First-principles data

According to r2SCAN, AgIn2F7 (R-3m) (-1.5% uniaxial strain along [0001]) has a volume of 13.2 Å³/atom. At the HSE06+D3 level, In₂Al₂Ga₂Te₅Se (Cm) (+1.5% [010] uniaxial strain) shows a calculated band gap of 1.62 eV. According to LDA, CSe2 (P-3m1) (remark: doubtful: it includes the strain energy of another functional's geometry) has an energy relative to the P42/mnm structure of 427.6 meV/atom. At the LDA level, lead zirconium nitride (PbZrN₂) (R-3m) shows a lowest optical phonon at the zone centre (negative if imaginary) of 45.64 cm⁻¹. At the r2SCAN level, lead cadmium telluride (PbCdTe₂) (P4/mmm) shows a formation energy of -0.09 eV/atom. According to r2SCANh, In₂Al₂STe₃ (P3m1) has a calculated smallest direct gap of 1.349 eV. At the GLLB-SC level, SiSSe (P2₁/c) (remark: doubtful) shows a hole mass (harmonic mean over directions) of 1.758 m_e. According to PET-OMat-S (machine-learned potential), hafnium tantalum carbide (HfTaC₂) (R-3m) ((10-10)-plane biaxial strain: -1%) has an energy relative to the unstrained cell of 4.281 meV/atom and a mean in-plane stress, positive in tension of -5.879 GPa. At the PBEsol level, In₂S₂Se (I4₁md) shows a volume of 30.4 Å³/atom. At the r2SCAN level, the W-Pt-Al compound W₆PtAl (Pm-3) shows a bulk modulus of 297 GPa. According to BLYP, ilmenite-type ZnTiO3 (R-3) (+3% biaxial strain in the (0001) plane) (remark: doubtful) has an electron effective mass of 3.40 m_e. At the r2SCAN level, tin selenide (SnSe) (I4/m) (external pressure of 2 GPa) shows a volume of 30.8 Å³/atom. In experiments on SnSe (Fm-3m) at ambient pressure, the volume is 27.27 Å³/atom (diffraction). At the PBEsol level, barium titanium selenide (BaTiSe₃) (P3m1) shows a lattice constant a of 4.523 Å, a lattice constant c of 7.372 Å, a density of 5.367 g/cm³, a mean distance to the nearest neighbour of 2.694 Å, a shortest distance from Ba to its first shell of neighbours of 3.134 Å and a longest distance from Ba to its first shell of neighbours of 3.380 Å. At the r2SCAN level, AlB2-type CrB₂ ((0001) biaxial strain, ε∥ = +3%, ε⊥ = 0) (remark: doubtful) shows a lowest optical phonon at the zone centre (negative if imaginary) of 378.5 cm⁻¹. According to PBEsol, Mn3Ga (Fm-3m) (remark: not the ground state) has a density of states within about 0.2 eV of the Fermi level of 1.387 states/eV per atom, a mean Fermi velocity of 1.530 10⁵ m/s, a spin polarisation near the Fermi level of 29.55 % and a largest spin moment on one atom of 1.172 μB. As measured, Mn3Ga (D0_22, I4/mmm) has an ordered moment of 3.29 μB (for Mn, 2b site, total magnitude, tilted 21 deg from c-axis, neutron diffraction). At the r2SCAN+rVV10 level, KHCl₂ (P2₁/m) shows a hole mass (harmonic mean over directions) of 2.145 m_e, a shear modulus (Hill average) of 5.34 GPa, a Young's modulus (Hill average) of 13.52 GPa and a Poisson's ratio (Hill average) of 0.267. At the r2SCAN level, Ga₄SnSb₂Se (I-42m) shows a formation energy of -0.24 eV/atom. According to PBEsol+DMFT, Fe5MnPt6 (Immm) (remark: not the ground state) has a largest lasting moment of a d shell in the paramagnet of 3.691 μB and a largest instantaneous moment of a d shell of 3.839 μB. According to r2SCAN, MoSi2-type HfPd₂ has a density of states within about 0.2 eV of the Fermi level of 0.562 states/eV per atom, a mean Fermi velocity of 4.544 10⁵ m/s, a shear modulus (Hill average) of 48.44 GPa, a Young's modulus (Hill average) of 133.0 GPa, an elastic constant C11 of 207.3 GPa and an elastic constant C12 of 184.1 GPa. According to sX-LDA, strontium platinum phosphide (SrPtP₆) (C2/m) has a volume of 20.5 Å³/atom. According to v2-sregTM, manganese iron gold nitride (Mn₅FeAu₂N₂) (I4/mmm) has a density of states within about 0.2 eV of the Fermi level of 0.487 states/eV per atom, a spin polarisation near the Fermi level of -36.74 % and a largest spin moment on one atom of 3.396 μB. According to r2SCAN+rVV10, magnesium titanium sulfide (Mg₆TiS₈) (Fm-3m) has a volume of 18.3 Å³/atom. At the PET-OMat-S (machine-learned potential) level, the Pt-Ni-Cu compound PtNi₂Cu₃ (Amm2) shows a bulk modulus of 178 GPa. According to rev-vdW-DF2, PbSnSe2 (P4/mmm) has a volume of 29.6 Å³/atom.